Within hybrid DFT (HSE06), ZnCaBaP2 (space group #36) is found to have a calculated band gap of 1.25 eV. Within B1WC, InAgP2SeS5 (space group #1) is found to have a calculated band gap of 2.14 eV. Within DFT-PBEsol, Zn6AuMn (space group #123) (spin-unpolarized) is found to have a calculated band gap of 0.00 eV. D03 SnCu3 (under an applied pressure of 16 GPa) was studied in HSE03, where its calculated band gap equals 0.00 eV. In experiments on SnCu3 (Cmcm) at ambient pressure, the band gap is 0 eV (metallic, no gap). Within HSE06+D3(BJ), NbS2 (space group #166) (+1.2% equibiaxial strain in (0001)) is found to have a calculated band gap of 0.00 eV. Measurements on unstrained NbS2 (phase not stated) find a band gap of 0 eV (a metal, no gap). Within DD-RSH-CAM, SnO2 (space group #40) is found to have a calculated band gap of 6.17 eV. Measurements on SnO2 (rutile, P42/mnm) find a band gap of 3.7 eV. Within HSE03, Bi8NiZnRh2 (space group #139) is found to have a calculated band gap of 0.00 eV. TiNiSi3 (space group Cmmm) (on the lattice of ZrNiSi3) was studied in r2SCAN+rVV10, where its calculated band gap equals 0.00 eV.